r2SCAN run on LiOH (lithium hydroxide) (#129) finished: theoretical energy gap = 4.86 eV
strained cells' levels (r2SCAN, without spin-orbit coupling) run on LiBC4N4 (P-43m) finished: conduction-band deformation potential = 1.3 eV
phonons at Γ and the response to a field (r2SCAN) run on ZnBe2Se3 (#9) finished: ε_static as supplied to AMSET = 8.3, effective polar optical phonon energy = 45 meV
r2SCAN run on Cu5ZnP (#123) finished: current spin polarization P (majority minus minority) = 0.00 %, lowest intraband plasma frequency over all polarization directions = 6.50 eV, maximum plasma frequency over all directions = 6.72 eV, ρλ product = 9.5 10⁻¹⁶ Ω m², ρλ figure of merit along the optimum axis = 9.4 10⁻¹⁶ Ω m², resistivity × electron MFP, worst axis = 9.5 10⁻¹⁶ Ω m²
r2SCAN run on Ti4In3 (P63/m) finished: atomic volume = 19.2 Å^3/atom
r2SCAN+U run on delafossite CuScO2 (R-3m) finished: formation energy = -2.68 eV atom⁻¹
r2SCAN+rVV10 with independent particles and HSE06's gap, at long wavelengths run on BaCu2O2 (#141) finished: IPA birefringence Δn(0) in the static limit = 0.026, n(0) (IPA) = 2.25
r2SCAN run on TbAlH6 (#148) finished: atomic volume = 8.4 Å^3/atom
r2SCAN+U run on InMoO4 (#65) (remark: the magnetic order is undecided) finished: maximum atomic magnetic moment μ_max = 0.56 μB, spontaneous magnetization = 0.16 T, magnetic energy difference ΔE = E_other − E_FM (lowest-energy other order) = 0.0 meV per magnetic atom
r2SCAN+U run on Sr16Cu8O23 (P-1) finished: maximum atomic magnetic moment μ_max = 0.54 μB, spontaneous magnetization = 0.00 T, magnetic energy difference ΔE = E_other − E_FM (lowest-energy other order) = -132 meV per magnetic atom
Boltzmann equation in the hybrid HSE06, with Cu's mass set to 197 run on 3R-LaCuO2, temperature: 300, mass of: Cu, mass: 197.0 finished: κ_C/(κ_P + κ_C) at T = 300 K (phonon BTE, HSE06, mass substitution on one element) = 0.88 %, HSE06-BTE ratio of four-phonon to total scattering for heat-conducting modes at T = 300 K, with the mass of one atomic species altered = 11.1 %, 50% heat accumulation mean free path Λ_50 at 300 K from the Boltzmann transport equation (HSE06, mass substitution on one element) = 104.2 nm, lattice thermal conductivity along the a axis at 300 K from the Boltzmann transport equation using HSE06, with the mass of one element altered = 10.61 W/m-K, b-axis lattice thermal conductivity κ_lat at 300 K with mass substitution on one element (HSE06, phonon BTE) = 10.61 W/m-K, κ_lat,c (300 K, BTE, HSE06, mass substitution on one element) = 20.82 W/m-K
r2SCAN+rVV10 run on AgCuHgSiS4 (#82) finished: formation energy = -0.45 eV atom⁻¹
r2SCAN+rVV10 run on LiVP2O7 (P21), (011) surface (remark: may be polar) finished: surface energy γ = 0.90 J m⁻²
r2SCAN run on VPt3 (#221) finished: atomic volume = 14.8 Å^3/atom [experiment: volume = 14.59 Å³/atom (diffraction)]
G0W0@r2SCAN run on Sc3Se2S2 (C2/m) finished: τ_e at 2 eV (G₀W₀) = 2.1 fs, electron λ_inel (2 eV, G₀W₀) = 0.3 nm, electron λ_inel (5 eV, G₀W₀) = 0.8 nm, hot-hole lifetime at 2 eV (G0W0) = 20.1 fs, hot-hole inelastic mean free path λ_h at 2 eV from one-shot GW = 5.7 nm
PBEsol run on Hf2CuGe4 (#63) finished: calculated density = 10.24 g cm⁻³, energy above the convex hull of competing phases = -7 meV atom⁻¹, DOS at E_F = 0.27 per eV per atom
DD-r2SCANH with spin-orbit coupling run on ZnIn2SnO6 (#146) finished: minimum direct energy gap less the fundamental gap with the dielectric-dependent hybrid DD-r²SCANH = 0.02 eV
r2SCAN run on ZrRhBi (F-43m), (331) surface (remark: may be polar) finished: surface energy γ = 1.66 J m⁻²
r2SCAN+rVV10 run on Ge5SbTe7 (#8) finished: atomic volume = 28.1 Å^3/atom
TASK run on AgCdF3 (#62) finished: theoretical direct–fundamental bandgap difference (TASK) = 0.06 eV
HSE06 run on Hf3O3N2 (#63) finished: formation energy = -2.82 eV atom⁻¹
Ziman's formula (on r2SCAN's electron-phonon coupling, with PBEsol's spin-orbit correction) run on In4SbTe3 (#139) finished: (1/ρ)(dρ/dT) of the phonon-limited resistivity at 300 K in r2SCAN with any SOC correction = 0.342 % per K
r2SCAN+U run on kanonaite (MnAlSiO5) finished: maximum atomic magnetic moment μ_max = 3.26 μB, spontaneous magnetization = 0.00 T, magnetic energy difference ΔE = E_other − E_FM (lowest-energy other order) = -53 meV per magnetic atom
r2SCAN run on KSnSb (#186) finished: r2SCAN Boltzmann-transport lattice thermal conductivity κ_l along the best-conducting direction at 300 K = 2.66 W/m-K
r2SCAN run on nickeline (nickel arsenide) finished: formation energy = -0.30 eV atom⁻¹ [experiment: formation enthalpy = -73.291 kJ/mol (single crystal, 298.15 K)]
DD-RSH-CAM with spin-orbit coupling run on ZnInAsTe (#160) finished: theoretical energy gap = 1.01 eV
r2SCAN run on (100)-oriented cubic spinel zinc indate surface finished: VBM depth below vacuum = 6.06 eV
the bands' velocities (r2SCAN, with PBEsol's spin-orbit correction) run on ScHfN2 (#166), spin-orbit: if heavy finished: Drude plasma frequency calculated with r2SCAN = 6.74 eV
HSE06 run on BaRuTeO6 (P312) finished: theoretical minimum direct band gap = 2.19 eV
RPBE against the same mixture relaxed again run on La2ZnNiO6 (#148), compare: mixture finished: ΔE_RPBE vs. competing-phase mixture = 6 meV atom⁻¹
AMSET without the carriers' screening of phonons (r2SCAN's bands fitted to HSE06's, with spin-orbit coupling) run on ordered SrSe0.5S0.5 (#166) finished: AMSET hole drift mobility at T = 900 K = 2 cm² V⁻¹ s⁻¹, AMSET power factor S²σ at optimal hole doping at 900 K = 3.7 μW/(cm K²), thermoelectric power from AMSET for 10¹⁹ holes/cm³ at 900 K = 463 uV/K, maximum p-type thermoelectric figure of merit at 900 K (assumed κ_L) = 0.27, μ_h (AMSET, 900 K, second-best axis) = 3 cm² V⁻¹ s⁻¹, intrinsic hole–polar-phonon scattering rate at 900 K = 659.5 per ps
PBE0 run on Na3Sr2TaO6 (#12) finished: theoretical energy gap = 5.98 eV